Simulation summary

Sr$_{2}$CuO$_{2}$I (#166), (0001) plane strained biaxially by -0.8% by DFT (PBEsol) → atomic volume 23.0 Å³/atom
SrMgGa$_{4}$ (#191) by PET-OMAD-S (machine-learned potential) → atomic volume 20.7 Å³/atom
Pb7STe6 (C2/m), +1% biaxial strain in the (001) plane by GFN1-xTB (tight binding) → atomic volume 29.1 Å³/atom
GaAlSe2 (P-6m2), -2% biaxial strain in the (0001) plane by MACE-MPA-0+D3(BJ) (machine-learned potential) → atomic volume 24.0 Å³/atom
BaMg$_{2}$LaFe (#123), (001) plane strained biaxially by +2% by TM → atomic volume 28.5 Å³/atom
Ge$_{2}$SnC$_{2}$ (#46) by r2SCAN meta-GGA → atomic volume 16.5 Å³/atom
MgZnLa$_{2}$In$_{2}$ (#71) by SOGGA → atomic volume 26.2 Å³/atom
SrLaAgSe$_{3}$ (#12), (010) plane strained biaxially by +1.5% by PET-OMAD-S (machine-learned potential) → atomic volume 27.7 Å³/atom
SrAg$_{2}$Pt (#63) by PET-OMat-S (machine-learned potential) → atomic volume 22.8 Å³/atom
KIBr$_{2}$ (#166) by DFT (PBEsol) → atomic volume 48.1 Å³/atom
Zn$_{3}$SnHg$_{2}$S$_{6}$ (#1), under uniaxial strain of -1.2% in the [100] direction by r2SCAN meta-GGA → atomic volume 23.4 Å³/atom
hexagonal Gd$_{2}$O$_{3}$, (11$\bar{2}$0) plane strained biaxially by -0.8% by DFT (PBEsol) → atomic volume 13.8 Å³/atom; vs observed: unstrained Gd2O3 (Ia-3): volume 15.80 Å³/atom (293 K, diffraction)